Computed values

TaMo2AlB8 (space group P6/mmm); r2SCAN; volume: 8.8 Å³/atom
Ca2LaAlO (space group P4/mmm); r2SCAN; volume: 23.6 Å³/atom
PbHgS2 (lead mercury sulfide) (space group Pmn2_1), at a pressure of 1 GPa; LC-ωPBE; volume: 27.1 Å³/atom
MgAu2O4 (space group I41/a); PBEsol; volume: 11.7 Å³/atom
Sr-Pd-Cu compound Sr2PdCu (space group R3m), -1% (11-20) biaxial strain; CHGNet 0.3.0 (machine-learned potential); volume: 31.5 Å³/atom
ZrCuSn (space group P63mc); HISS; volume: 18.6 Å³/atom
Mg5CdTe6 (magnesium cadmium telluride) (space group Pm); MACE-MPA-0 (machine-learned potential); volume: 34.9 Å³/atom
black P (space group Cmce), -2.25% uniaxial strain along [100]; HSE06+D3(BJ); volume: 17.5 Å³/atom [observed: unstrained P (Cmce): volume = 19.03 Å³/atom (293 K, diffraction)]
MgSr2N6C6O6 (space group R-3); HSE06; volume: 10.7 Å³/atom
CrGaV2O8 (chromium gallium vanadium oxide) (space group C2/m); HSE06; volume: 11.5 Å³/atom
Cs5H3F2 (space group C2/m), +1.2% (001) biaxial strain; LDA; volume: 26.4 Å³/atom
MgZnO2 (space group P4/nmm); LDA; volume: 9.3 Å³/atom
ordered Ta0.5Nb0.5CoGe (space group P-4m2); HSE06; volume: 15.0 Å³/atom
CB4Cl6O (space group R3m), at a pressure of 3 GPa; rVV10; volume: 18.0 Å³/atom [observed: CB4Cl6O (R3m) at ambient pressure: volume = 22.69 Å³/atom (292 K, diffraction)]
InGa3Al3N7 (indium gallium aluminum nitride) (space group R3m); PET-OMAD-S (machine-learned potential); volume: 11.6 Å³/atom
NbVMo2 (space group Fm-3m); mBEEF; volume: 15.3 Å³/atom
Y-Cu-Ga compound YCu4Ga2 (space group I4/mmm); r2SCAN+SOC; volume: 14.6 Å³/atom
In4NP2As (space group P-4m2); PET-OMat-S (machine-learned potential); volume: 24.1 Å³/atom
BP (boron phosphide) (space group P6_3/mmc); r2SCAN; volume: 10.3 Å³/atom [observed: BP (F-43m): volume = 11.77 Å³/atom (diffraction)]
Pt5Cu (space group P4/mmm); r2SCAN+SOC; volume: 14.7 Å³/atom
Bi4TeSO12 (space group C222); r2SCAN+D3(BJ)-ATM; volume: 13.9 Å³/atom
fluorite-type cobalt disilicide (space group Fm-3m), +3% (110) biaxial strain; SCAN+rVV10; volume: 12.7 Å³/atom [observed: unstrained CoSi2 (Fm-3m): volume = 12.87 Å³/atom (diffraction)]
Mg3BN3 (space group P63/mmc); MACE-MPA-0 (machine-learned potential); volume: 12.6 Å³/atom [observed: volume = 12.46 Å³/atom (diffraction)]
3R-tungsten diselenide, +0.5% (0001) biaxial strain; optB88-vdW; volume: 21.7 Å³/atom [observed: unstrained WSe2 (P63/mmc): volume = 20.15 Å³/atom (diffraction)]
Ca-Sc-Cu compound CaSc2Cu3 (space group P4/mmm); HSE06; volume: 19.1 Å³/atom
zincblende magnesium telluride, under uniaxial strain of +1% in the [001] direction; PBEsol; volume: 33.5 Å³/atom [observed: unstrained MgTe (P63mc): volume = 32.42 Å³/atom (diffraction)]
WO2 (space group Fm-3m), at 10 GPa; LDA; volume: 9.2 Å³/atom [observed: WO2 (P21/c) at ambient pressure: volume = 11.09 Å³/atom (diffraction)]
LiAlSe2 (lithium aluminum selenide) (space group I-42d); PBEsol; volume: 22.9 Å³/atom
NaBaAs (sodium barium arsenide) (space group F-43m); CAM-B3LYP; volume: 35.1 Å³/atom
ordered Sn0.5Ge0.4Si0.1 (space group Imm2); N12; volume: 28.2 Å³/atom
Zr-Au-Zn compound Zr3AuZn2 (space group P4mm); PBEsol; volume: 18.5 Å³/atom
MgGeP2O8 (space group C2/m), under uniaxial strain of -2% in the [001] direction; r2SCAN+D3(BJ); volume: 10.1 Å³/atom